Simulation summary

Formula, Space group, Theory, Remark, Volume [Å³/atom], measured
spinel LiTi2O4, Fd-3m, PBE, -, 10.8, volume = 10.55 Å³/atom (diffraction)
orthorhombic NaIn(TeO3)2, Pbca, rev-vdW-DF2, -, 15.1, "volume = 14.96 Å³/atom (298 K, diffraction)"
YGa2, P6/mmm, SCAN, -, 20.6, volume = 21.10 Å³/atom (diffraction)
B11 TiAg, -, r2SCAN, -, 17.2, TiAg (P4/mmm): volume = 17.17 Å³/atom (diffraction)
Cs2SnP2Se6, P21/c, vdW-DF3-opt2, -, 32.3, "volume = 32.97 Å³/atom (293 K, diffraction)"
rock-salt NbC, -, r2SCAN+D4, -, 11.2, volume = 11.16 Å³/atom (diffraction)
monoclinic Hg3Se2Br2, C2/m, PBEsol, -, 28.8, volume = 28.79 Å³/atom (diffraction)
Ni2B, I4/mcm, vdW-DF2, -, 9.4, volume = 8.82 Å³/atom (diffraction)
tetragonal LaOCl, -, vdW-DF2, -, 21.0, "volume = 19.47 Å³/atom (293 K, diffraction)"
CuAl2O4 spinel, -, PBEsol, -, 9.4, volume = 9.33 Å³/atom (diffraction)
scheelite-type BaMoO4, I41/a, vdW-DF2, -, 17.9, "volume = 16.67 Å³/atom (298 K, diffraction)"
Zn2Mo3O8, P63mc, B3LYP, -, 11.3, volume = 10.94 Å³/atom (diffraction)
ZrSnS3, Pnma, LDA, -, 22.2, "volume = 23.63 Å³/atom (295 K, diffraction)"
wolframite-type MgWO4, P2/c, r2SCAN, -, 10.9, volume = 10.98 Å³/atom (diffraction)
1T-TiSe2, P-3m1, r2SCAN+rVV10, -, 22.1, volume = 21.80 Å³/atom (diffraction)
Na2CdGe2Se6, Cc, HSE06, -, 28.5, "volume = 27.11 Å³/atom (296 K, diffraction)"
rhombohedral KBO2, R-3c, PBE, -, 15.0, volume = 14.37 Å³/atom (diffraction)
tetragonal RbH2PO4, -, vdW-DF-cx, -, 13.0, RbH2PO4 (Fdd2): volume = 13.04 Å³/atom (diffraction)
tetragonal Cd3P2, -, revTPSS, -, 23.5, Cd3P2 (Pn-3m): volume = 22.25 Å³/atom (diffraction)
orthorhombic SiSe2, Ibam, r2SCAN-L, -, 30.2, volume = 28.25 Å³/atom (diffraction)
LaCoGe3, I4mm, HSEsol, -, 17.8, volume = 18.67 Å³/atom (diffraction)
orthorhombic LaAl, Cmcm, r2SCAN+D4, -, 26.3, -
Sr-åkermanite (Sr2MgSi2O7), P-421m, HSE06+D3, -, 13.5, "volume = 13.81 Å³/atom (293 K, diffraction)"
brannerite-type MgV2O6, -, vdW-DF2, it relaxed far from the starting structure, 13.6, volume = 11.28 Å³/atom (diffraction)